anatase (TiO2), -2% uniaxial deformation along [110] by GW (G0W0@PBEsol) → computed smallest direct gap 4.085 eV [observed: unstrained TiO2 (anatase, I41/amd): smallest direct gap = 3.5 eV]
LiOH in P4/nmm, +2% biaxial strain in the (001) plane by HSE06@PBE → computed smallest direct gap 6.150 eV
SiO2 in Pna21, +2.25% shear strain between [100] and [010] by GGA-PBEsol → computed smallest direct gap 5.840 eV [observed: unstrained SiO2 (P42/mnm): optical gap = 8.75 eV (single crystal, 290 K, optical absorption threshold)]
RuO4 in C2/c, no. 15 by DFT-LDA → computed smallest direct gap 2.449 eV
Zn3S2Se in P3m1 by DFT-LDA → computed smallest direct gap 1.560 eV
Li2SnF6 in P-31m, -0.5% uniaxial strain along [11-20] by HSE → computed smallest direct gap 7.387 eV
AlB3N4 in Imm2, no. 44, at a pressure of 2 GPa by PBE+D3(BJ) → computed smallest direct gap 2.658 eV
CaPbF4 in R-3m, +1% biaxial strain in the (0001) plane by WC → computed smallest direct gap 4.898 eV
ordered In0.5Ga0.5N in Cm, no. 8, uniaxially strained by -4.5% along [001], zero transverse strain by HSE06@PBE → computed smallest direct gap 1.705 eV [observed: In0.5Ga0.5N (alloy, wurtzite, P63mc): band gap = 1.75 eV (film, 295 K, optical absorption)]
PtS2, two-dimensional (2D) nanosheet by HSEsol → computed smallest direct gap 2.755 eV
ordered ZnS0.5Se0.5 in P3m1, no. 156 by PBEsol0 → computed smallest direct gap 2.996 eV
ScTaO4 in P-4m2, no. 115, at a pressure of 6 GPa by HSEsol → computed smallest direct gap 4.410 eV
LaTaO4 in P-4m2, no. 115 by HSE → computed smallest direct gap 4.148 eV
SnI4 in P-43m, no. 215 by HSE06@PBE → computed smallest direct gap 1.803 eV [observed: SnI4 (Pa-3): optical gap = 2.6 eV (film, UV-vis absorption)]
HfSeO, two-dimensional (2D) nanosheet, ε_biax = +2% in plane by HSE06@PBE → computed smallest direct gap 2.856 eV
LaYCr2O6 in R3, no. 146 by revPBE → computed smallest direct gap 1.567 eV